* Hf3Pd [P63/mmc], at 5 GPa: DFT-PBEsol lattice parameter along the a axis 5.904 Å, c 4.966 Å, D_calc 14.22 g/cc, mean nearest-neighbour (NN) spacing 2.898 Å, average distance from the Pd site to its 12 nearest neighbors 2.970 Å
* CdI2-type SnSe2, -1% biaxial strain in the (0001) plane: MACE-MPA-0+D3(BJ) (machine-learned potential) volume 25 Å³/atom; vs observed: unstrained SnSe2 (P-3m1): volume 25.73 Å³/atom (diffraction)
* trigonal Mo3WS4Se4 [P3m1], +2% biaxial strain in the (0001) plane: PBE+D3(BJ) (remark: doubtful: the gap is so narrow that the bands may be inverted) electron band mass 0.58 m_0
* cubic In3La [Pm-3m]: DFT-PBEsol volume 26 Å³/atom
* orthorhombic Sb2Te3 [Pnma], +3% biaxial strain in the (100) plane: PBE+D3(BJ) lattice parameter along the a axis 12.12 Å, b 4.343 Å, c 12.38 Å, D_calc 6.384 g/cc, mean nearest-neighbour (NN) spacing 2.906 Å, smallest first-neighbour distance of tellurium 2.845 Å; vs observed: unstrained Sb2Te3 (R-3m): density 6.5 g/cm³ (300 K)
* rhombohedral AlLuGa2O6 [R3]: HSE06@PBE calculated minimum direct band gap 5.645 eV
* monoclinic Sn4S3Se5 [Cm], +2% biaxial strain in the (100) plane: HSEsol calculated VBM–CBM gap 1.1 eV
* monoclinic RuHfPb2O6 [C2/m]: SevenNet-l3i5 (machine-learned potential) compression modulus 175 GPa
* tetragonal GeSi4C5 [I-4m2]: PET-OMat-S (machine-learned potential) (remark: without LO-TO splitting) highest phonon wavenumber at q = 0 (without LO–TO splitting) 891 cm-1
* monoclinic Al2ScYN4 [C2/m]: DFT (LDA) volume 10 Å³/atom
* Mo [Im-3m]: DFT-PBEsol compression modulus 281 GPa; vs observed: bulk modulus 261.2 GPa
* alpha-Si3N4: vdW-DF-cx hole effective mass (harmonic mean over directions) 1.348 m_0